NH3SO2 [C2]
functional: r²SCAN+D4
density ρ: 1.91 g/cm^3
decomposition energy (negative if stable): 141 meV atom⁻¹

LuCo4B [P6/mmm, #191], double counting: fixed, kelvin: 600
functional: PBEsol+DMFT at 600 K with a fixed double counting
share of the density of states projected onto magnetic ions at the poorer gap edge in dynamical mean-field theory (0 if there is no gap or a wide band sets it): 0.0 %
DMFT lasting moment m averaged over the Co sites: 0.5 Bohr magnetons

KTlPbO2 [C2/m]
functional: r²SCAN+rVV10
average volume per atom: 20.4 A^3/atom

Ti4SnB4S [P-6m2, #187]
functional: r2SCAN meta-GGA
magnetic moment: 0.00 μB/atom

Na2ZrSe3 [C2/m, #12]
functional: r2SCAN meta-GGA
shear modulus: 26 GPa
E: 64 GPa

LaCuZn4Si2 [P4/mmm, #123]
functional: r2SCAN meta-GGA
formation energy: -0.35 eV atom⁻¹

BaCaGa4O8 [Imm2]
functional: DFT (PBE)
density ρ: 4.80 g/cm^3
decomposition energy (negative if stable): -6 meV atom⁻¹
atomisation energy per atom: 5.02 eV atom⁻¹

Ca7Gd2O10 [R-3m, #166]
functional: r2SCAN meta-GGA
average volume per atom: 14.1 A^3/atom

La2BiO3Br3 [Pmmn, #59]
functional: r2SCAN meta-GGA
average volume per atom: 22.2 A^3/atom

RbKS [P4/nmm, #129]
functional: r2SCAN meta-GGA
average volume per atom: 33.8 A^3/atom

MgCoGa2 [P-421m]
functional: DFT (PBE)
computed minimum direct band gap: 0.28 eV

WNiP2 [P63/mmc]
functional: DFT (PBE)
magnetic moment: 0.00 μB/atom

VReCl6 [Pnnm]
functional: r²SCAN+U
density ρ: 3.41 g/cm^3

YbMg2Bi2 [P-3m1]
functional: HSE06 hybrid DFT
computed minimum direct band gap: 0.83 eV
measured: band gap = 0.3 eV (powder, thermal gap from Arrhenius fit of intrinsic resistivity)

HfTi3B4C2 [P6_3/mmc, #194], spin-restricted
functional: r2SCAN meta-GGA
average volume per atom: 9.7 A^3/atom

LiScO2 [I41/amd]
functional: r²SCAN+rVV10
computed E_gap: 4.49 eV

TlLu2SCl5 [P-1, #2]
functional: DFT (PBE)
average volume per atom: 33.2 A^3/atom

Rb2Pb2Se3 [R3, #146]
functional: HSE06 hybrid DFT
computed minimum direct band gap: 2.34 eV

AgSnF8 [C2]
functional: r2SCAN meta-GGA
magnetic moment: 0.00 μB/atom

ScPd2Ag [Fm-3m, #225]
functional: DFT (PBE)
computed E_gap: 0.00 eV

CrCl2·2H2O [C2/m, #12]
functional: r²SCAN+rVV10
magnetic moment: 0.00 μB/atom

Ga3SiCl6 [R3, #146]
functional: r²SCAN+D4
formation energy: -1.06 eV atom⁻¹

Li2CoF4 [Imma, #74]
functional: r²SCAN+U
computed minimum direct band gap: 3.80 eV

Fe2CuAl5 [Pnnm, #58]
functional: r2SCAN meta-GGA
average volume per atom: 15.1 A^3/atom

NiCo2O2F4 [P4_2/mnm, #136]
functional: r²SCAN+U
average volume per atom: 10.7 A^3/atom

NaI·H2O [Pmma]
functional: r²SCAN+rVV10
magnetic moment: 0.00 μB/atom

Ba2CrNpO6 [Fm-3m, #225]
functional: r²SCAN+U
formation energy: -3.16 eV atom⁻¹

Li3FeF6 [C2/m]
functional: r2SCAN meta-GGA
density ρ: 3.15 g/cm^3
atomisation energy per atom: 4.39 eV atom⁻¹

TaNiOs2 [C2/m, #12]
functional: r2SCAN meta-GGA
average volume per atom: 14.0 A^3/atom

ZrI3 (zirconium(III) iodide) [Pmmn, #59]
functional: r²SCAN+D4
density ρ: 4.93 g/cm^3
decomposition energy (negative if stable): -57 meV atom⁻¹
measured: ZrI3 (hexagonal, P63/mcm): density = 5.18 g/cm³

(N2S3)(AsF6)2 [P1, #1]
functional: G0W0 with the Bethe-Salpeter equation (from r²SCAN)
computed G0W0+BSE optical gap: 3.74 eV
G0W0-BSE energy of the first direct exciton: 3.74 eV
computed excitonic binding energy entering the optical bandgap: 1.93 eV

SrW2P2 [I4/mmm]
functional: r2SCAN meta-GGA
formation energy: -0.54 eV atom⁻¹